DFT results

As measured, GaSe (R3m) has a band gap of 2.01 eV (295 K, photoluminescence peak). hybrid DFT (HSE06) gives γ-gallium(II) selenide a theoretical Eg (direct) of 1.65 eV.

hybrid DFT (HSE06) gives WB2O6 (C2/c) a theoretical Eg (direct) of 4.07 eV and a theoretical SOC-corrected band gap of 3.83 eV.

r2SCAN+rVV10 predicts that Cs2NaCrCl6 (Fm-3m) has a theoretical Eg (direct) of 2.54 eV.

DFT (r2SCAN) predicts that AlBe₂AsSe₂ (Pmn2₁) has a theoretical Eg (direct) of 1.75 eV.

r2SCAN+U gives Li3CrO3F (P2/m) a theoretical Eg (direct) of 0.95 eV.

r2SCAN+rVV10 gives ScTlSe₂ (R3̄m) a theoretical Eg (direct) of 1.35 eV.

hybrid DFT (HSE06) predicts that Dy2MgO2Cl4 (P-4m2) (remark: 4f levels left out) has a theoretical Eg (direct) of 5.91 eV.

hybrid DFT (HSE06) gives Zn2As3Br (Cc) a theoretical Eg (direct) of 2.41 eV, a theoretical density of 4.77 g cm⁻³ and an energy relative to the most stable decomposition products of 93 meV atom⁻¹.

hybrid DFT (HSE06) predicts that CsHBrCl (Pmmn) has a theoretical Eg (direct) of 5.86 eV.

r2SCAN+rVV10 predicts that MgRb₂SiSe₄ (Fddd) has a theoretical Eg (direct) of 2.72 eV.

hybrid DFT (HSE06) predicts that Ra2AcTaO6 (R-3) has a theoretical Eg (direct) of 5.25 eV, a theoretical density of 9.21 g cm⁻³ and an energy relative to the most stable decomposition products of -3 meV atom⁻¹.

r2SCAN+rVV10 predicts that AgLi₄Cl₅ (C2/m) has a theoretical Eg (direct) of 4.58 eV.